Formula, Space group, System, Functional, Remark, Result, experiment
alpha-Ge, -, -, LDA, -, volume per atom 21.8 Å3/atom, "volume = 22.64 Å³/atom (298 K, diffraction)"
chalcopyrite CuAlS2, I-42d, -, PBE, -, harmonic mean of the directional hole effective masses 0.725 m_0, "hole mass = 1.1 m_e (single crystal, heavy holes, topmost valence band V1, from exciton translation mass 1.0-1.3, exciton reflectivity analysis)"
α-Zr, P63/mmc, -, EAM (force field), -, volume per atom 23.4 Å3/atom, volume = 23.28 Å³/atom (diffraction)
WReS2Te2, P-6m2, -, r2SCAN, doubtful: it includes the strain energy of another functional's geometry, formation energy -0.25 eV per atom, -
CoNi2Ge6, I4/mmm, +0.5% biaxial strain in the (001) plane, MACE-MPA-0 (machine-learned potential), -, volume per atom 15.8 Å3/atom, -
NaCrMnO4, Pnma, -, r2SCAN, -, maximum site-projected spin moment 3.050 Bohr magnetons, -
In3Ga3P5As, P3m1, -, PBE, -, lattice constant a 4.077 Å; unit-cell edge length c 20.08 Å; mass per unit volume 4.500 g cm⁻³; nearest-neighbor distance averaged over all atoms 2.461 Å; min. In–1NN distance 2.532 Å; maximum first-shell In–neighbour separation r_max 2.648 Å, -
HfTi2SiO8, Pmmm, at 7.5 GPa, PBE, -, volume per atom 10.3 Å3/atom, -
Sn2Ge3SiN8, Cm, +2.4% [001] uniaxial strain, PW91, -, electron effective mass 0.15 m_0, -
TiNiAl2, I4/mmm, "+4.5% uniaxial strain along [001], other dimensions held", MEAM (force field), doubtful: it relaxed to a cell whose proportions differ from the given one's by over 8%; without LO-TO splitting, maximum zone-center phonon frequency (no LO-TO splitting) 362 1/cm, -
AgCoO2, R-3m, applied [0001]–[11-20] shear of +1.5%, PBEsol, -, total energy per atom referenced to zero strain 0.169 meV per atom; shear stress 0.346 GPa, -
LiNaO, P4/nmm, -0.8% (001) biaxial strain, WC, -, volume per atom 10.2 Å3/atom, -
Zr10Al3Sb3, P-62m, +2.4% (0001) biaxial strain, SevenNet-l3i5 (machine-learned potential), -, total energy per atom referenced to zero strain 12.59 meV per atom; mean biaxial stress (tension positive) 3.790 GPa, -
TaWS2Se2, -, isolated sheet, PW91, doubtful, electron work function 5.71 eV, -
ordered Hf0.25Zr0.75C, C2/m, +1.5% (010) biaxial strain, RPBE, -, total energy per atom referenced to zero strain 8.792 meV per atom; mean biaxial stress (tension positive) 6.935 GPa, -
Li2Pt7Pd7, C2, "+1.5% biaxial strain in (001), no Poisson relaxation", PBEsol, -, density of electronic states g(E) within roughly 0.4 eV on either side of the Fermi level 1.064 states/eV per atom; mean biaxial stress (tension positive) 6.840 GPa, -
γ-Si3N4, Fd-3m, -, PET-OMat-S+D3(BJ) (machine-learned potential), -, volume per atom 8.3 Å3/atom, Si3N4 (P63/m): volume = 10.42 Å³/atom (diffraction)
ordered GaP0.75As0.25, Amm2, +1.5% [100] uniaxial strain, PBEsol, -, lattice constant a 3.944 Å; lattice parameter b 7.767 Å; unit-cell edge length c 10.90 Å; mass per unit volume 4.441 g cm⁻³; nearest-neighbor distance averaged over all atoms 2.368 Å; min. P–1NN distance 2.351 Å, -
B2 RbCl, -, +1% (111) biaxial strain, PBE, -, static dielectric constant κ 9.7, "unstrained RbCl (Fm-3m): static permittivity = 4.91 (single crystal, 298 K)"
In6GaAlN8, Pm, -, PET-MAD-S 1.6 (machine-learned potential), -, volume per atom 14.4 Å3/atom, -
TbFe6In4Si2, P6/mmm, -, PBE, -, formation energy -0.20 eV per atom, -
ordered CoBr1.5I0.5, P-6m2, -, PBE, -, net spin moment 0.47 μ_B/atom, -
ZnSiN2, P-6m2, -, PBEsol, doubtful, density of electronic states g(E) within roughly 0.2 eV on either side of the Fermi level 0.091 states/eV per atom, -
ZrTe2, Cmce, -, r2SCAN+rVV10, -, density of electronic states g(E) within roughly 0.4 eV on either side of the Fermi level 0.236 states/eV per atom, -
Al3P2As, C222, +1.6% (001) biaxial strain, GFN1-xTB (tight binding), -, total energy per atom referenced to zero strain 3.138 meV per atom; mean biaxial stress (tension positive) 1.436 GPa, -
H2SnMoO6, R-3, -, HSE06, -, theoretical direct band gap 3.090 eV, -
Hf2PtNiSn2, R3m, -, PBE, doubtful: it includes the strain energy of another functional's geometry, formation energy -0.73 eV per atom, -
InGaAlP3, P3m1, +2% (0001) biaxial strain, PBEsol, doubtful, ε_∞ (isotropic average) 10.40, -
Zn4SSe2Te, P3m1, -, PET-OMat-S (machine-learned potential), -, wavenumber of the lowest-lying optical phonon at the Brillouin zone centre (negative if imaginary) 34.67 1/cm, -
MnFePtPd, Pmmm, -, PBEsol, not the ground state, density of electronic states g(E) within roughly 0.2 eV on either side of the Fermi level 1.060 states/eV per atom; spin polarization near the Fermi level -55.38 %; maximum site-projected spin moment 3.537 Bohr magnetons, -
Fe5Co2Pd2Ni, Amm2, -, SCAN, -, density of electronic states g(E) within roughly 0.2 eV on either side of the Fermi level 0.649 states/eV per atom; spin polarization near the Fermi level -60.98 %; maximum site-projected spin moment 3.143 Bohr magnetons, -
ordered Ta0.4Nb0.6N, R-3m, -, WC, -, density of electronic states g(E) within roughly 0.2 eV on either side of the Fermi level 0.454 states/eV per atom, -